F5 Li1 Si1 (C2/c) was studied in GW (G0W0 from r2SCAN), where its computed bandgap energy equals 13.56 eV. When Cu2ZnGeSe2S2 (alloy, I-4) is measured, the band gap is 1.69 eV (film, external quantum efficiency edge). Within HSE06+D3, Cu2ZnGeSe2S2 (Pmn21) is found to have a computed bandgap energy of 1.67 eV. Ge2 Mg6 Si1 (Immm) was studied in HSE06, where its computed bandgap energy equals 0.51 eV. Within r2SCAN, C1 In2 Ti2 (P-3m1) (treated as non-magnetic) is found to have a computed bandgap energy of 0.00 eV. Within r2SCAN+rVV10, Pb15 Ru1 Te24 (P1) is found to have a computed bandgap energy of 0.49 eV. Within HSE06, Sr2BeO3 (Cmce) is found to have a computed bandgap energy of 5.51 eV. Within r2SCAN, Zr4MnCu (P4/mcc) is found to have a computed bandgap energy of 0.00 eV. Mg1 O4 Ru1 (P2/c) was studied in HSE06, where its computed bandgap energy equals 1.37 eV. Gd1 K1 O3 Pd1 (C2/m) was studied in HSE06, where its computed bandgap energy equals 2.43 eV. In the lab, PtS2 (P-3m1) shows a band gap of 0.95 eV (layer-type structure). 1T-PtS2 was studied in r2SCANh, where its computed bandgap energy equals 1.90 eV. ordered InSb0.5P0.5 (P-4m2) was studied in HSE06+D3, where its computed bandgap energy equals 0.53 eV. Within DD-r2SCANH with spin-orbit coupling, α-NaFeO2-type SrHfN2 is found to have a computed bandgap energy of 1.25 eV. Within r2SCAN, ScGeSi (Cmcm) is found to have a computed bandgap energy of 0.00 eV. Within HSE06, Ac1 N1 (P6_3mc) is found to have a computed bandgap energy of 0.85 eV. Within r2SCAN, LiZr2N3 (Cmcm) is found to have a computed bandgap energy of 0.78 eV. Bi1 Ni2 S1 (Pmma) was studied in r2SCAN, where its computed bandgap energy equals 0.00 eV. Cu2ZrSeS2 (C2/m) was studied in an optimally tuned hybrid with spin-orbit coupling, where its computed bandgap energy equals 1.33 eV. Bi2 O12 Sm2 Ti3 (I4/mmm) was studied in HSE06 (remark: 4f levels left out), where its computed bandgap energy equals 3.64 eV. As measured, Nd2Sn2O7 (pyrochlore, Fd-3m) has a band gap of 3.5 eV. Within HSE06, Nd2Sn2O7 (P21/c) (remark: 4f levels left out) is found to have a computed bandgap energy of 3.92 eV. O32 Sr7 Ti12 Zn1 (Cm) was studied in HSE06, where its computed bandgap energy equals 3.97 eV. Ca1 P3 Pd4 (P4/mmm) was studied in r2SCAN, where its computed bandgap energy equals 0.00 eV. Within HSEsol, O48 Sc7 Ta1 W12 (P1) is found to have a computed bandgap energy of 0.50 eV. Within r2SCAN, B1 Ge6 Nb10 (P-31m) is found to have a computed bandgap energy of 0.00 eV. Within an optimally tuned hybrid, Hg1 O4 Sm2 (C2/m) (remark: 4f levels left out) is found to have a computed bandgap energy of 4.25 eV.